First-principles data

1. orthorhombic Sc2SSe2 (space group Immm): LDA (remark: doubtful: the gap is so narrow that the bands may be inverted) hole effective mass (harmonic mean over directions) 0.284 m_e
2. triclinic ordered BiAl0.75Ga0.25O3 (space group P-1): PBEsol static dielectric constant 207.9
3. Pd2CuSn4 (space group R-3m), +0.8% biaxial strain in the (10-10) plane: HSE12 cell volume per atom 20.8 Å3/atom
4. rhombohedral CdBaO2 (space group R-3m): RPA@r²SCAN heat of formation -1.95 eV per atom
5. monoclinic Ge4Sn2S4TeSe (space group Cm), -0.5% biaxial strain in the (001) plane: r2SCAN (remark: doubtful: it relaxed to a cell whose proportions differ from the given one's by over 8%; without LO-TO splitting) ω_max(Γ) 265 cm⁻¹
6. orthorhombic PtNi3Co2Fe2 (space group Fmmm): PBEsol total magnetic moment per atom 1.38 μB/atom
7. orthorhombic Y2GeSi2 (space group Immm): HSE06 heat of formation -0.77 eV per atom
8. tetragonal Al4CuMo (space group I4/mmm), on the lattice of TiCuAl4: PBEsol basal-plane resistivity due to electron-phonon scattering at 300 K 12.18 μΩ-cm, ρc (phonon-limited, 300 K) 10.55 μΩ-cm, λe-ph 0.165, electronic mean free path at T = 300 K 23.11 nm
9. orthorhombic SnZr3 (space group Pmmn): PBEsol heat of formation -0.40 eV per atom
10. HfTiSe2Te2 (space group P-3m1): r²SCAN+rVV10 average DOS within approximately ±0.2 eV of the Fermi level 0.409 states/eV per atom
11. cubic InCu4Lu (space group F-43m), +3.6% biaxial strain in the (001) plane: HSE06 (remark: without LO-TO splitting) ω_max(Γ) 244 cm⁻¹
12. hcp aluminum, +1.6% uniaxial strain along [0001], other dimensions held: PBEsol lowest zone-centre optic mode frequency (negative when imaginary) 137.0 cm⁻¹
13. tetragonal SnAlCuSe4 (space group I-4), -1% biaxial strain in the (001) plane: PBEsol cell volume per atom 24.0 Å3/atom
14. monoclinic hafnium trisulfide (HfS3) (space group P21/m), +4.5% uniaxial strain along [010]: PET-OMat-S+D3(BJ) (machine-learned potential) (remark: without LO-TO splitting) ω_max(Γ) 527 cm⁻¹; vs observed: unstrained HfS3 (monoclinic P2_1/m, P21/m): highest zone-centre phonon = 524 cm⁻¹ (single crystal, 300 K, Raman)
15. trigonal ordered CdS0.75Te0.25 (space group P3m1): PET-OMAD-S (machine-learned potential) G_Hill 15.42 GPa, Hill Young's modulus EH 42.16 GPa, elastic modulus C11 73.63 GPa, elastic modulus C12 44.76 GPa, elastic modulus C13 38.26 GPa, elastic modulus C33 86.66 GPa
16. trigonal PbBaBO3Br (space group P3): PBEsol cell volume per atom 22.3 Å3/atom
17. tetragonal ordered Cd0.5Zn0.5SnAs2 (space group I-4): PBE0-1/3 calculated Eg (direct) 1.590 eV
18. PtS (space group P42/mmc), -1.5% uniaxial strain along [100], other dimensions held: HSE06 calculated band gap 1.62 eV; vs observed: PtS (tetragonal, B17, P42/mmc): band gap = 0.64 eV (polycrystal, thermal gap, p-type)
19. orthorhombic Mn2LaGe2N (space group Cmmm), +2% biaxial strain in the (001) plane: PET-OMat-S (machine-learned potential) cell volume per atom 16.1 Å3/atom
20. beta-diniobium carbide: PBEsol average DOS within approximately ±0.2 eV of the Fermi level 0.470 states/eV per atom
21. tetragonal In3Ru (space group P42/mnm): r2SCAN lowest zone-centre optic mode frequency (negative when imaginary) 48.36 cm⁻¹
22. orthorhombic NiZnSc4Mg4 (space group Cmmm): HSE06 Debye temperature ΘD from the average sound velocity 392.4 K
23. MgZnZr6O2 (space group Fm-3m): HSE06 (remark: doubtful: the cell and its end members may not have kept one structure) formation energy referenced to the Pm-3m phases of MgZr3O and ZnZr3O 6.529 meV per atom
24. rhombohedral bismuth chromite (BiCrO3) (space group R3c): PBEsol cell volume per atom 11.6 Å3/atom; vs observed: BiCrO3 (C2/c): volume = 11.79 Å³/atom (130 K, diffraction)
25. hexagonal GaRhSc (space group P-6m2): PBEsol (remark: without LO-TO splitting) ω_max(Γ) 248 cm⁻¹
26. rhombohedral Sn2ZrSe6 (space group R-3): rVV10 (remark: without LO-TO splitting) ω_max(Γ) 218 cm⁻¹
27. tetragonal ordered CdS0.5Te0.5 (space group I-42d): PBEsol calculated Eg (direct) 0.676 eV
28. tetragonal CoYC (space group P42/mmc): BEEF-vdW (remark: doubtful) cell volume per atom 15.2 Å3/atom
29. triclinic AlGaCdSeS2Te (space group P1): PET-OMat-S+D3(BJ) (machine-learned potential) G_Hill 19.94 GPa, Hill Young's modulus EH 51.01 GPa, ν (Hill average) 0.279, vL (polycrystal) 3.806 km s⁻¹, transverse sound velocity vt of the polycrystalline aggregate 2.108 km s⁻¹, Debye temperature ΘD from the average sound velocity 238.0 K
30. rhombohedral AlY3N4 (space group R3m): WC heat of formation -1.61 eV per atom
31. chalcopyrite copper aluminum disulfide (space group I-42d): PBEsol ω_max(Γ) of the simulation cell 436.4 cm⁻¹
32. rhombohedral indium monosulfide (InS) (space group R-3m), -1% biaxial strain in the (0001) plane: rev-vdW-DF2 energy difference ΔE with respect to the unstrained lattice 1.554 meV per atom, average in-plane stress (tensile positive) -0.889 GPa